TlNa2PSe4 (I-42m, #121) was studied in MACE-MPA-0 (machine-learned potential), where its elastic constant C11 equals 34.24 GPa, its elastic constant C12 equals 13.63 GPa, its elastic constant C13 equals 13.26 GPa, its elastic constant C33 equals 22.45 GPa and its elastic constant C44 equals 3.60 GPa.

ordered Cd0.2Mg0.8O (I-4m2, #119) ([001], [100] shear strain component = +6.75%) was studied in DFT (PBEsol), where its lowest optical phonon at the zone centre (negative if imaginary) equals 78.22 cm⁻¹, its mean electronic relative permittivity equals 3.627 and its long-wavelength refractive index (mean over directions) equals 1.905.

Nb2Al3 (Fdd2) was studied in MS2, where its density of states within about 0.2 eV of the Fermi level equals 0.577 states/eV per atom.

As measured, SiC (R3m) at ambient pressure has a volume of 10.36 Å³/atom (diffraction). silicon carbide (Imm2, #44) (at a pressure of 8 GPa) was studied in PET-MAD-S 1.6 (machine-learned potential), where its volume equals 10.8 Å³ per atom.